Simulation summary

Formula  Symmetry  Case  Functional  Remark  Result  measured
Mn₃Co₄  I4mm  -  PET-OMat-S (machine-learned potential)  -  formation energy 0.0 eV/atom  -
Hf2Ti2In  Pmmm  -1% biaxial strain in the (001) plane  DFT-r2SCAN  -  volume 20 Å³/atom  -
PbCd3S4  Pm  +0.75% biaxial strain in the (001) plane  DFT-HSE06  -  longest distance from S to its first shell of neighbours 2.920 Å; strain normal to the (001) plane -1.044 %  -
Au₈Al  C2/m  -  TM  -  reflectance at 589 nm 65.18 %; refractive index at 589 nm 0.991; extinction coefficient at 589 nm 2.724; refractive index at 193 nm 1.701; extinction coefficient at 193 nm 1.444  -
VPtSe2Te2  P3m1  -  DFT (LDA)  doubtful: it includes the strain energy of another functional's geometry  formation energy -0.4 eV/atom  -
delafossite PdCoO₂  -  -  PET-OMat-S (machine-learned potential)  -  volume 11 Å³/atom  -
ZrCoCu4  F-43m  -  DFT-r2SCAN  -  net magnetic moment 0.2 μB/atom  -
monoclinic HfO2  P21/c  -2.25% biaxial strain in the (001) plane  DFT (LDA)  -  computed smallest direct gap 3.985 eV  unstrained HfO2 (monoclinic, P21/c): smallest direct gap = 5.61 eV (powder, 300 K, diffuse reflectance)
PbH4  C2/c  at 1 GPa  HSE06+D3  -  longest distance from Pb to its first shell of neighbours 1.750 Å; change in volume -16.07 %  -
VCo₅Ga₆  Immm  (010) in-plane biaxial strain of +2%  PBEsol+DMFT  -  largest lasting moment of a d shell in the paramagnet 1.866 μB; largest instantaneous moment of a d shell 2.514 μB  -
Fe₂NiB  I4̄  +3% axial strain in the [100] direction  DFT-PBEsol  -  volume 9 Å³/atom  -
Sc4PtNi2Sn  R-3m  -  DFT-r2SCAN  -  volume 18 Å³/atom  -
LaBi₂O₄I  P4/mmm  -  GW (G0W0@r²SCAN)  -  computed band gap 2.3 eV  -
Sc4IrCo  P4/mmm  -  PBEsol+SOC  -  computed band gap 0.0 eV  -
CaNiSi₂  Cmcm  -  DFT-HSE06  -  elastic Debye temperature 505.2 K  -
MnV2S2Se2  C2/m  spins up-up-down  DFT-r2SCAN  -  density of states within about 0.4 eV of the Fermi level 0.525 states/eV per atom; spin polarisation near the Fermi level 5.17 %; largest spin moment on one atom 3.506 μB  -